Simulation summary

Compound; Symmetry; System; Functional; Remark; Result; experiment
LiBGeO4; I-4; biaxial ε_∥ = +0.8%, (001) plane; DFT (PBEsol); doubtful; reciprocal of the direction-averaged inverse hole effective mass 4.072 m_e; -
CdZnS2; P-4m2; +2.4% biaxial strain in the (001) plane; GW (G0W0 from PBE); -; calculated VBM–CBM gap 2.40 eV; -
rhombohedral Al4C3; R-3m; +0.75% [0001] uniaxial strain; DFT (PBEsol); -; mean transverse normal strain -0.087 %; -
Na2Te; Fm-3m; -; GW (G0W0 from LDA); -; calculated minimum direct band gap 3.339 eV; -
Li3Au; Fm-3m; +3% strain along the [001] axis, no transverse cell relaxation; DFT-LDA; -; "DOS near E_F (about ±0.2 eV) 0.329 states/eV per atom; mean carrier speed at the Fermi energy 7.254 10⁵ m/s; strain energy 1.674 meV/atom; uniaxial stress (tension positive) 1.183 GPa"; -
cubic TiC; -; -; DFT-LDA; -; V/N 9.7 Å³ per atom; volume = 10.13 Å³/atom (diffraction)
rock-salt BaS; -; biaxial ε_∥ = +1.6%, (001) plane; hybrid DFT (HSE06); -; calculated minimum direct band gap 3.302 eV; unstrained BaS (NaCl type, Fm-3m): smallest direct gap = 3.94 eV (single crystal, 2 K, direct gap at X point)
fluorite-type LuH2; Fm-3m; -; PET-OMAD-S (machine-learned potential); -; "VRH shear modulus G 98.33 GPa; Hill-averaged Young's modulus 226.9 GPa; c11 236.4 GPa; c12 45.66 GPa; c44 100.3 GPa; Poisson's ratio (Voigt–Reuss–Hill average) 0.154"; -